Lattice constant a, by material and method

TaSe2 (R-3m): calculated: rVV10 3.525 Å; PBE+D3(BJ) 3.431 Å; r2SCAN+D3(BJ) 3.481 Å | lab: 3.428 Å (3R, phase reported at Ta excess x 0.03-0.25); 3.446 Å (CdCl2 type, X-ray powder diffraction)
MgBr2 (P-3m1): calculated: rev-vdW-DF2 3.838 Å; PBE0 3.853 Å; r²SCAN 3.845 Å; LDA 3.764 Å; GGA-PBEsol 3.818 Å | lab: 3.81 Å (powder X-ray diffraction)
YMn2Ge2 (I4/mmm): calculated: GGA-PBEsol 3.885 Å; r²SCAN 4.082 Å | lab: 3.984 Å (293 K, neutron powder diffraction)
LiCu2Si (Fm-3m): calculated: GGA-PBEsol 5.687 Å; r²SCAN 5.702 Å | lab: 5.776 Å (diffraction)
Co2TiGa (Fm-3m): calculated: B3LYP 5.925 Å; GGA-PBE 5.834 Å; HSE06 5.885 Å; r²SCAN 5.816 Å; GGA-PBEsol 5.753 Å | lab: 5.85 Å (Heusler)
LuNi4In (F-43m): calculated: r²SCAN 6.921 Å | lab: 6.997 Å (MgCu4Sn type)
Ca3N2 (R-3c): calculated: GGA-PBEsol 6.123 Å; r²SCAN 6.161 Å | lab: 6.199 Å
LiPd (P-6m2): calculated: GGA-PBEsol 2.741 Å; GGA-PBE 2.797 Å | lab: 2.767 Å (diffraction); 2.751 Å (diffraction); 2.767 Å (diffraction)
cubic Cs2AgSbBr6: calculated: GGA-PBEsol 11.08 Å; r²SCAN 11.23 Å | lab: 11.158 Å (single crystal, single-crystal X-ray diffraction)
Cu2As (P4/nmm): calculated: r²SCAN 3.779 Å; GGA-PBE 3.824 Å; GGA-PBEsol 3.75 Å | lab: 3.788 Å
IrSn2 (Fm-3m): calculated: HSE06 6.326 Å; r²SCAN 6.368 Å; GGA-PBEsol 6.346 Å; LAK 6.447 Å; GGA-PBE 6.434 Å | lab: 6.34 Å (fluorite, 298 K)
cubic K3Bi: calculated: r²SCAN 8.607 Å; GGA-PBEsol 8.548 Å | lab: 8.805 Å (HT, BiF3 type, phase stable above 673 K)
C40 WAl2: calculated: r²SCAN 4.834 Å | lab: 4.742 Å (X-ray diffraction)
antifluorite K2Te: calculated: LDA 7.922 Å; PBE0 8.186 Å; GGA-PBE 8.232 Å; HSE06 8.194 Å; r²SCAN 8.186 Å | lab: 8.168 Å (antifluorite); 8.15 Å (fluorite, X-ray diffraction); 8.148 Å (C1)
GdNi4In (F-43m): calculated: GGA-PBEsol 6.965 Å | lab: 7.059 Å (MgCu4Sn type); 7.072 Å (polycrystal, powder X-ray diffraction); 7.087 Å (295 K, powder X-ray diffraction)
rutile NiF2: calculated: GGA-PBEsol 4.634 Å; GGA-PBE 4.72 Å; LDA 4.545 Å; r²SCAN 4.649 Å; PBE0 4.675 Å | lab: 4.651 Å (tetragonal); 4.65 Å (rutile); 4.65 Å (diffraction)